Computed values

- AlIn₃Sb₂As₂ (C2, #5), at 1 GPa: r2SCAN meta-GGA mean atomic volume 29.6 Å^3/atom
- GaCdAsS (R3m, #160), -1% biaxial strain in the (0001) plane: evGW0@PBEsol computed minimum direct energy gap 1.440 eV
- Cu₂SrBa (P4/mmm, #123): HSE06 hybrid DFT density of states within about 0.2 eV of the Fermi energy 0.609 states/eV per atom, average vF 4.937 10⁵ m/s
- LiNbO2 (P63/mmc), -2% uniaxial strain along [11-20]: r2SCAN+D3(BJ)-ATM E(ε) − E(0) 5.202 meV per atom, uniaxial stress (tension positive) -8.953 GPa
- 15R-ZnS (R3m), -1.5% uniaxial strain along [1-100]: Stillinger-Weber (force field) mean atomic volume 19.7 Å^3/atom; vs lab value: unstrained ZnS (15-layer polytype, R3m): volume 19.85 Å³/atom (diffraction)
- Hf2TiMnAl3 (P6mm), +2% uniaxial strain along [11-20]: DFT (PBEsol) (remark: without LO-TO splitting) highest optical phonon frequency at Γ 489 cm^-1
- Ta3Sb2 (R-3m): DFT-LDA mean atomic volume 20.4 Å^3/atom
- NaIrSeS (Cm): DFT (PBEsol) highest Γ-point phonon frequency of the simulation cell 321.6 cm^-1, excess enthalpy over a mechanical mixture of R3̄m NaIrS₂ and R3̄m NaIrSe₂ 9.476 meV per atom
- CoNaO₂ (P4/nmm, #129): MACE-MPA-0+D3(BJ) (machine-learned potential) (remark: not the ground state) mean atomic volume 12.3 Å^3/atom
- LaCu2P2 (I4/mmm): DFT (PBEsol) formation energy per atom -0.80 eV per atom
- V2MoRe (F-43m), on the lattice of V2MoCr: r2SCAN meta-GGA lowest zone-center optical phonon frequency (negative if imaginary) 235.4 cm^-1
- Sc₃In₂P₄N (Cm, #8): PET-OMAD-S (machine-learned potential) (remark: doubtful: the cell and its end members may not have kept one structure) excess enthalpy over a mechanical mixture of C2/m In₂Sc₃N₅ and C2/m In₂Sc₃P₅ 74.94 meV per atom
- InNiZr₂ (P4/mmm, #123): AM05 formation energy per atom -0.33 eV per atom
- HgMgSe₂ (Pmn2₁, #31): SCAN+rVV10 computed minimum direct energy gap 1.143 eV
- W₂InCsO₈ (P3̄m1, #164), -3% biaxial strain in the (10-10) plane: r2SCAN meta-GGA (remark: without LO-TO splitting) highest optical phonon frequency at Γ 1028 cm^-1
- VCaSb₂ (R3m, #160): LAK (remark: doubtful: it includes the strain energy of another functional's geometry) formation energy per atom -0.38 eV per atom
- AuAg (P-6m2): DFT (PBEsol) bulk modulus B 145 GPa
- HfSn₂GeN₄ (Cm, #8): r2SCAN+D3(BJ) mean atomic volume 15.2 Å^3/atom
- Ti4Fe (I4/m): DFT (PBEsol) computed energy band gap 0.00 eV
- HfZn (P4/nmm): r2SCAN meta-GGA lowest zone-center optical phonon frequency (negative if imaginary) 104.7 cm^-1
- CsRbCd2Bi2 (P4mm): r2SCAN meta-GGA D_calc 6.250 g/cm³, average nearest-neighbor distance 3.306 Å, unit-cell edge length a 5.052 Å, unit cell dimension c 8.964 Å, mean Cd-site bond distance (CN = 4) 3.065 Å
- Co2NiAl (P4/mmm), -2% uniaxial strain along [110]: r2SCAN meta-GGA density of states within about 0.2 eV of the Fermi energy 0.653 states/eV per atom, average vF 2.592 10⁵ m/s, spin polarization near the Fermi level -62.82 %, maximum atom-resolved spin moment 1.689 μB, E(ε) − E(0) 5.534 meV per atom, uniaxial stress (tension positive) -8.020 GPa
- Ag₃SeO₄F (P4̄3m, #215): DFT (PBEsol) lowest zone-center optical phonon frequency (negative if imaginary) 31.90 cm^-1
- Ag₃Si (Cmmm, #65): DFT (PBEsol) mean atomic volume 16.2 Å^3/atom